How well do first-principles methods describe Ba2IrScO6 (Fm-3m)?

Lattice constant a
- calculated, r²SCAN: 8.145 Å
- calculated, PBEsol: 8.101 Å
- expt.: 8.135 Å (4 K, neutron powder diffraction)